Simulation summary

DFT-r2SCAN run on InAl3As3P (Amm2) finished: hole mass (harmonic mean over directions) = 0.242 m_e
DFT-r2SCAN run on SrMgAg2Au3 (C2) finished: energy of formation = -0.48 eV per atom
PET-MAD-S 1.6 (machine-learned potential) run on KSnAs (P63mc), (10-10)-plane biaxial strain: -1% finished: volume = 31.0 Å³ per atom [experiment: unstrained KSnAs (P63mc): volume = 31.13 Å³/atom (diffraction)]
vdW-DF-C09 run on Cs8SeSTe2 (P2/m) (remark: doubtful) finished: hole mass (harmonic mean over directions) = 2.121 m_e